Simulation summary

matlockite-type BaClF (P4/nmm, tetragonal)
functional: PBEsol+D3
calculated band gap: 5.67 eV

InScO3 (P63/mmc), +1% biaxial strain in the (0001) plane
functional: r²SCAN
calculated band gap: 2.86 eV

ScTeCl, sheet
functional: HSE06
calculated band gap: 2.97 eV

CNNb2 (Imm2, orthorhombic), +1.5% biaxial strain in the (001) plane
functional: PBE
calculated band gap: 0.00 eV

Ir3Pt (Imm2, orthorhombic)
functional: PBEsol+SOC
calculated band gap: 0.00 eV

AlTaO4 (Pc), on the lattice of ScTaO4
functional: PBEsol
calculated band gap: 2.88 eV

CaGa2P2 (P6_3/mmc, hexagonal), at 3 GPa
functional: LDA
calculated band gap: 0.00 eV

ordered HfS0.25Se1.75 (P3m1, trigonal), -1% biaxial strain in the (0001) plane
functional: optB88-vdW
calculated band gap: 0.41 eV

ILi (Fm-3m, cubic)
functional: GW (G₀W₀@PBE)
calculated band gap: 6.03 eV
lab value: band gap 6.0 eV

RuSe2 (Pa-3, cubic)
functional: PW91
calculated band gap: 0.20 eV
lab value: optical gap 1.0 eV (300 K, direct)

Si2Sn (C2/m, monoclinic)
functional: WC
calculated band gap: 0.19 eV

N5Ta4V (P-6m2, hexagonal), +1.6% biaxial strain in the (0001) plane, other dimensions held
functional: r²SCAN
calculated band gap: 0.00 eV

Ca2O8P2Sr (R-3m, rhombohedral), +3.6% uniaxial strain along [0001], other dimensions held
functional: HSE06@PBE
calculated band gap: 7.23 eV

O2Si (Ima2, orthorhombic)
functional: HSEsol
calculated band gap: 7.46 eV
lab value: O2Si (quartz, P3121): band gap 9.0 eV (approximate)

MgO (Fm-3m, cubic), +2.4% biaxial strain in the (001) plane, other dimensions held
functional: GW (G₀W₀@PBE)
calculated band gap: 6.62 eV
lab value: unstrained MgO (rock salt, Fm-3m): band gap 7.83 eV

ordered Cd0.5Zn0.5Sc2O4 (F-43m, cubic), +3% shear strain between [110] and [001]
functional: GLLB-SC
calculated band gap: 5.49 eV

Y6ScInN8 (C2/m), +2.4% uniaxial strain along [001], other dimensions held
functional: PBEsol
calculated band gap: 0.36 eV

MnTe (P6_3/mmc, hexagonal), -1.2% biaxial strain in the (0001) plane
functional: WC
calculated band gap: 0.00 eV
lab value: unstrained MnTe (NiAs type, P63/mmc): band gap 1.3 eV

AgCu2Sb (F-43m)
functional: rev-vdW-DF2
calculated band gap: 0.00 eV

Cr2AlB2 (Cmmm)
functional: r²SCAN
calculated band gap: 0.00 eV

NaNO2 (Imm2)
functional: GW (G₀W₀@PBE)
calculated band gap: 6.55 eV
lab value: optical gap 3.14 eV (293.15 K, optical absorption edge)

MnS (P6_3/mmc, hexagonal), at 5 GPa
functional: PBEsol
calculated band gap: 0.00 eV

InS (P-6m2, hexagonal), at 1.5 GPa
functional: LDA
calculated band gap: 0.70 eV
lab value: InS (β, orthorhombic, Pnnm) at ambient pressure: band gap 2.07 eV (indirect)

C2TaV (P-6, hexagonal), at 20 GPa
functional: PBE
calculated band gap: 0.00 eV